BaCaZn2Ge2 [P-3m1], (11-20) surface, 8.7 Å film / SOGGA / calculated band gap Eg: 0.00 eV
HfCu2 (11-20) [P6/mmm, no. 191], d_slab = 10.6 Å / optB88-vdW / calculated band gap Eg: 0.00 eV
La3AgO6 [P2/m], (110) surface, 6.4 Å film / r2SCAN+D3(BJ)-ATM / calculated band gap Eg: 1.66 eV
RuIr4 (110) [I4/m, no. 87], d_slab = 12.8 Å / PBEsol / calculated band gap Eg: 0.00 eV
Hf6SnC (11-20) [R-3, no. 148], d_slab = 4.2 Å / r2SCAN / calculated band gap Eg: 0.00 eV
BaAg3Sn [I4mm], (100) surface, 9.9 Å film / mTASK / calculated band gap Eg: 0.00 eV
AlS [Pnnm] / HSE06 / calculated band gap Eg: 2.68 eV
SiSn [I213], (001) surface, 3.6 Å film, hydrogen-capped / HSEsol / calculated band gap Eg: 2.11 eV
GaAlAsSb [Pmm2], (010) surface, 10.5 Å film / HSE06 / calculated band gap Eg: 0.99 eV
Mg8SiGe3O16 [Pm] / HSE06 / calculated band gap Eg: 5.68 eV
Ta2RuAl3 [P6_3/mmc, no. 194] / r2SCAN / calculated band gap Eg: 0.00 eV
YbCu2Si2 [I4/mmm, no. 139] / r2SCAN+SOC / calculated band gap Eg: 0.00 eV [experiment: band gap = 0 eV (a metal, no gap)]
Rh3CuZn2 (010) [Cmmm, no. 65], d_slab = 18.9 Å / HSE06 / calculated band gap Eg: 0.00 eV
Ir4Bi3SbSe4 [R3] / HSEsol / calculated band gap Eg: 1.27 eV
Ca4PdAg (110) [P4/mcc, no. 124], d_slab = 10.4 Å / HISS / calculated band gap Eg: 0.00 eV
VAu (100) [P2_1/m, no. 11], d_slab = 5.5 Å / HSE06 / calculated band gap Eg: 0.00 eV
BaYCo4P4 (101) [P4/mmm, no. 123], d_slab = 3.5 Å / PBEsol+DMFT / calculated band gap Eg: 0.00 eV
FeCuAl [P4/nmm], (100) surface, 4.4 Å film / HSE06 / calculated band gap Eg: 0.00 eV
CoTeO3 [Pnma] / HSE06 (remark: not the ground state) / calculated band gap Eg: 3.67 eV
Cu5Al4 (110) [I4/mmm, no. 139], d_slab = 16.7 Å / HISS / calculated band gap Eg: 0.00 eV
KNa2VSe4 (100) [I-42m, no. 121], d_slab = 3.7 Å / HSE06 / calculated band gap Eg: 2.30 eV
IrPdGe2 [Pmn21], (100) surface, 5.4 Å film / OFR2 / calculated band gap Eg: 0.00 eV
Y3In3Se2S4 [P1] / HSE06 / calculated band gap Eg: 1.24 eV
HfNi2As2 [P-3m1, no. 164] / LDA / calculated band gap Eg: 0.00 eV